At the LDA level, the lithium cadmium zinc arsenide Li₂CdZnAs₂ in R3m shows a theoretical lowest direct bandgap of 0.293 eV.

At the HSE06 level, Cd₃SSe₂ in P31m shows a theoretical lowest direct bandgap of 1.665 eV.

According to PBEsol, Au2ZnSiSe2S2 in C2 (on the lattice of Ag2ZnSiSe2S2) (remark: doubtful) has a theoretical lowest direct bandgap of 1.278 eV.

According to r²SCAN+rVV10, SnCO₂Cl in C2/m has a theoretical lowest direct bandgap of 2.559 eV.

At the r2SCAN level, Rb₂Na₂SeTe in P4mm shows a theoretical lowest direct bandgap of 2.480 eV.

At the PBEsol level, the barium magnesium bismuth oxide Ba₂Mg₂Bi₂O in P6₃/mmc shows a theoretical lowest direct bandgap of 0.803 eV.

According to LMBJ, Sr3SSe2 in P-3m1 (+0.5% uniaxial strain along [1-100]) has a theoretical lowest direct bandgap of 3.690 eV.

At the HSE06 level, Cd₄ZnS₄Te in Imm2 shows a theoretical lowest direct bandgap of 1.402 eV.

Experiment gives unstrained Bi2OS2 (tetragonal layered, CeOBiS2 type, P4/nmm) a band gap of 0.99 eV (powder, diffuse reflectance). At the r²SCAN+D3(BJ) level, Bi₂OS₂ in P4/nmm (+1.5% (110) biaxial strain) shows a theoretical lowest direct bandgap of 1.109 eV.

At the DD-r²SCANH level, FrBe2BO3F2 in R32 (+2% biaxial strain in the (0001) plane, other dimensions held) shows a theoretical lowest direct bandgap of 9.918 eV.

As measured, unstrained MgTe (F-43m) has a band gap of 3.67 eV (2 K). According to r2SCAN, magnesium telluride (MgTe) in F-43m (+0.8% (001) biaxial strain) has a theoretical lowest direct bandgap of 3.040 eV.

At the DSH level, BeZn3Te4 in I-42m shows a theoretical lowest direct bandgap of 3.098 eV.

At the r²SCANh level, the magnesium beryllium mercury sulfide MgBeHg₂S₄ in I-42m shows a theoretical lowest direct bandgap of 2.098 eV.

According to HSE06, the potassium rubidium beryllium arsenide K₃RbBeAs₂ in R3m has a theoretical lowest direct bandgap of 1.593 eV.

When unstrained CaIn2O4 (orthorhombic, Pnma) is measured, the band gap is 3.88 eV (powder, diffuse reflectance). According to DD-RSH-CAM, calcium indate (CaIn₂O₄) in Fd-3m ((001) in-plane biaxial strain of -3.6%, no out-of-plane cell relaxation) has a theoretical lowest direct bandgap of 5.436 eV.

According to HSE06, the potassium strontium rhodium hydride KSrRhH₆ in F-43m (+2% (110) biaxial strain) has a theoretical lowest direct bandgap of 4.404 eV.

At the M06-HF level, Li₂YInSeS₃ in Pm shows a theoretical lowest direct bandgap of 7.052 eV.

At the HSE06 level, the scandium indium nitride ScInN₂ in R-3m (-1.5% (0001) biaxial strain) shows a theoretical lowest direct bandgap of 2.625 eV.

In the lab, PbBr2 (Pnma) at ambient pressure shows a band gap of 4.1 eV (8 K, two-photon excitation spectroscopy). At the HSE06 level, orthorhombic lead bromide (pressure: 6 GPa) shows a theoretical lowest direct bandgap of 4.097 eV.

According to HSE06, CsP3 in I4/mcm has a theoretical lowest direct bandgap of 2.042 eV.

At the BLYP level, the lanthanum yttrium copper sulfide LaYCu₂S₄ in P-3m1 shows a theoretical lowest direct bandgap of 2.288 eV.

According to WC, K₄H₂ClBr in P2/m (pressure: 6 GPa) has a theoretical lowest direct bandgap of 4.226 eV.

At the LDA level, BaTa₂As₂O₁₁ in R-3m (-2.4% (11-20) biaxial strain) shows a theoretical lowest direct bandgap of 2.580 eV.

According to DD-RSH-CAM, Hf2ZrS2Se4 in C2/m has a theoretical lowest direct bandgap of 1.572 eV.